Formula, Space group, Case, Functional, Remark, Result, measured
Cd5Zn2Se7, No. 160, "+1.5% equibiaxial strain in (0001), other strain components zero", DFT-PBEsol, -, calculated smallest direct gap 0.481 eV, -
thortveitite-type indium disilicate, -, -, DFT (LDA), -, calculated smallest direct gap 2.877 eV, -
Cu2ZnZrSSe3, P1, -, DFT-PBEsol, -, calculated smallest direct gap 1.155 eV, -
3R-MoS2, R3m, +6.75% shear strain between [11-20] and [0001], HSE06+D3, -, calculated smallest direct gap 2.262 eV; mh* (harmonic average over directions) 0.710 m₀; E(ε) − E(0) 2.831 meV atom⁻¹; shear stress component 0.828 GPa, "unstrained MoS2 (2H, P63/mmc): hole mass = 0.8 m_e (in the basal plane, 20 K, ARPES)"
barium zincate (BaZnO2), No. 152, under uniaxial strain of +1% in the [0001] direction, DFT-HSE06, -, calculated smallest direct gap 3.942 eV; E(ε) − E(0) 0.436 meV atom⁻¹; stress along the uniaxial loading direction (positive for tension) 0.848 GPa, -
HfSn4Se10, P-3m1, "+1% biaxial strain in the (0001) plane, other dimensions held", HSE06@PBE, -, calculated smallest direct gap 1.620 eV, -
InAl3PAs3, Pmm2, -, PBEsol+D3, -, calculated smallest direct gap 1.214 eV, -
HfPtO4, No. 65, initial space group P2/m, HSE06+D3, -, calculated smallest direct gap 2.208 eV; ΔE relative to I41md -20.49 meV atom⁻¹, -
SrLa2Se2F4, No. 139, -, DFT-HSE06, -, calculated smallest direct gap 2.193 eV, -
Sr2SiH8, No. 12, -, OFR2, -, calculated smallest direct gap 2.996 eV, -
AgFe2SbTe4, No. 39, +1.2% equibiaxial strain in (001), DFT-HSE06, doubtful, calculated smallest direct gap 0.428 eV, -
Cd3Zn2STe4, No. 8, under 3 GPa, DFT-HSE06, -, calculated smallest direct gap 1.772 eV; mh* (harmonic average over directions) 0.265 m₀, -
AgS2TaO7, No. 63, -, DFT-r2SCAN, -, calculated smallest direct gap 2.546 eV, -
tetradymite (Bi2Te2S), No. 166, -, HSE06+D3, -, calculated smallest direct gap 0.709 eV, "band gap = 0.22 eV (polycrystal, from the Seebeck coefficient against temperature)"
orthorhombic bismuth triselenide, -, "+1.5% equibiaxial strain in (001), other strain components zero", DFT-r2SCAN, -, calculated smallest direct gap 1.225 eV, "unstrained Bi2Se3 (tetradymite, R-3m): band gap = 0.27 eV (298 K)"
lutetium(III) sulfide (Lu2S3), No. 166, "+2% equibiaxial strain in (0001), other strain components zero", HSE06+D3, -, calculated smallest direct gap 3.652 eV; mh* (harmonic average over directions) 0.846 m₀; E(ε) − E(0) 7.481 meV atom⁻¹; mean in-plane normal stress in the tension-positive convention 2.416 GPa, -